Computed values

Mg4Te3Se (Pm-3m) by r2SCAN meta-GGA → volume 24.9 Å³/atom
fluorite CaF2, +2% biaxial strain in the (110) plane by r2SCAN+D3(BJ) → volume 13.6 Å³/atom; vs lab value: unstrained CaF2 (Fm-3m): volume 13.50 Å³/atom (100 K, diffraction)
Cd3HgS4 (R3m, #160) by PET-MAD-S 1.6+D3(BJ) (machine-learned potential) → volume 25.2 Å³/atom
AgF (P6_3/mmc, #194) by WC → volume 13.6 Å³/atom; vs lab value: AgF (Fm-3m): volume 14.89 Å³/atom (diffraction)
PbSiSn2 (R3m, #160) by r2SCAN meta-GGA → volume 32.6 Å³/atom
CdHg3Se4 (I-42m, #121) by SOGGA → volume 28.5 Å³/atom
Al2GaN4Sc (Cm, #8), -3% uniaxial strain along [001] by r2SCAN meta-GGA → volume 11.5 Å³/atom
ZrAu2Al (Fm-3m) by DFT-LDA → volume 17.4 Å³/atom